Computed values

compound, symmetry, case, method, remark, result, expt.
In2PbSn, "I-4m2, no. 119", under uniaxial strain of -1% in the [010] direction, SOGGA, -, mean density of states in a window of roughly ±0.2 eV centred on E_F 0.529 states/eV per atom; strain energy per atom 0.117 meV per atom; axial stress under uniaxial loading (tensile positive) -0.236 GPa, -
Ni3Sn4, C2/m, -, DFT (r2SCAN), -, mean density of states in a window of roughly ±0.2 eV centred on E_F 0.397 states/eV per atom, -
Au3Cu5, "Cmmm, no. 65", under an applied pressure of 9 GPa, WC, -, mean density of states in a window of roughly ±0.2 eV centred on E_F 0.282 states/eV per atom, -
FeLaO3, "Imma, no. 74", -, BEEF-vdW, -, mean density of states in a window of roughly ±0.2 eV centred on E_F 0.556 states/eV per atom; spin polarization around the Fermi energy -49.83 %; largest on-site spin moment 3.164 μ_B, "FeLaO3 (orthorhombic perovskite, Pnma): ordered moment 4.6 μB (for Fe)"
AlAs2Ga3N2, "Cm, no. 8", using the Ga3AlN2P2 cell parameters, r²SCAN+D3(BJ)+SOC, -, mean density of states in a window of roughly ±0.2 eV centred on E_F 0.028 states/eV per atom, -
AgLu2Pd, "P4/mmm, no. 123", +1.5% axial strain along [110] at fixed cross-section, DFT (PBEsol), doubtful, mean density of states in a window of roughly ±0.2 eV centred on E_F 0.565 states/eV per atom; average Fermi velocity 6.590 10⁵ m/s, -
NiPt3Co4, C222, -, r²SCAN+rVV10, -, mean density of states in a window of roughly ±0.2 eV centred on E_F 0.712 states/eV per atom; spin polarization around the Fermi energy -59.59 %; largest on-site spin moment 2.105 μ_B, -
rock-salt TaC, Fm-3m, "+3% uniaxial strain along [111], other dimensions held", DFT (PBEsol), -, mean density of states in a window of roughly ±0.2 eV centred on E_F 0.320 states/eV per atom; average Fermi velocity 9.304 10⁵ m/s; strain energy per atom 16.64 meV per atom; axial stress under uniaxial loading (tensile positive) 16.21 GPa, -